DFT results

| Crystal | Symmetry | Case | Functional | Remark | Result | experimental value |
|---|---|---|---|---|---|---|
| CaAl2Si2-type BaCd₂As₂ | - | - | HSE06 | - | calculated electronic band gap 0.9 eV | band gap 0.4 eV (CaAl2Si2-type trigonal, ceramic, four-probe electrical resistivity versus temperature) |
| rhombohedral MgZrN₂ | R-3m | - | r2SCAN | - | calculated density 5.20 g/cc; crystal binding energy relative to isolated atoms 5.84 eV/atom | - |
| Li8O(BO3)2 | C2/c | - | r2SCAN | - | volume per atom 8 Å³ per atom | - |
| trigonal Si₁₆Sb₈As₃₀Te₉ | P-3 | spin polarization neglected | r²SCAN+rVV10 | - | calculated density 4.77 g/cc; crystal binding energy relative to isolated atoms 3.46 eV/atom | - |
| monoclinic TlCuAuO₄ | C2/c | - | r2SCAN | - | maximum spin polarization of the current over all directions 0.0 %; maximum altermagnetic spin splitting 0.00 eV; average AM spin splitting 0.000 eV; energy by which the lowest altermagnetic ordering is favored over its best non-AM competitor -3.2 meV per magnetic atom | - |
| rhombohedral TlAlO₂ | R32 | - | HSE06 | - | calculated electronic band gap 3.4 eV | - |
| cubic SrTl₃ | Pm-3m | - | r2SCAN | - | volume per atom 30 Å³ per atom | - |
| tetragonal NaZnP | P4/nmm | gap: HSE06, wavelength: 589, thickness: 500 | r²SCAN with independent particles and HSE06's gap, where absorption reaches 1 per μm | 0.53 eV above the gap | photon energy at which the absorption coefficient reaches 1 μm⁻¹ 2.26 eV | - |
| MgCd2WO6 | R3 | - | an optimally tuned hybrid with spin-orbit coupling | - | calculated electronic band gap 4.9 eV | - |
| ErIr3B2 | P6/mmm | - | r2SCAN | - | calculated density 16.00 g/cc; E_hull (compound itself excluded from the hull) 5 meV atom⁻¹; density of states at the Fermi level 0.30 per eV per atom | ErIr3B2 (C2/m): density 16.16 g/cm³ (calculated from unit cell, X-ray diffraction) |
| Rb2TaAgPo4 | C2 | - | r²SCAN+rVV10 | - | volume per atom 40 Å³ per atom | - |
| cubic CoBe₃ | Pm-3n | - | r2SCAN | - | calculated density 4.23 g/cc; E_hull (compound itself excluded from the hull) 285 meV atom⁻¹; crystal binding energy relative to isolated atoms 3.97 eV/atom; density of states at the Fermi level 0.57 per eV per atom | - |
| rhombohedral RbYO₂ | R-3m | - | r2SCAN | - | total magnetic moment per atom 0.0 μ_B/atom | - |
| hexagonal RhNb₃S₆ | P6₃22 | - | LDA | - | calculated electronic band gap 0.0 eV | - |
| CaCu5-type LaCo5 | P6/mmm | - | r2SCAN | - | calculated density 8.19 g/cc; crystal binding energy relative to isolated atoms 4.52 eV/atom | density 8.05 g/cm³ (CaCu5 type) |
| Mn3O5 | P2/m | - | r²SCANh | - | r²SCANh bandgap E_g 1.68 eV; difference between the direct and fundamental band gaps (r2SCANh) 0.13 eV | - |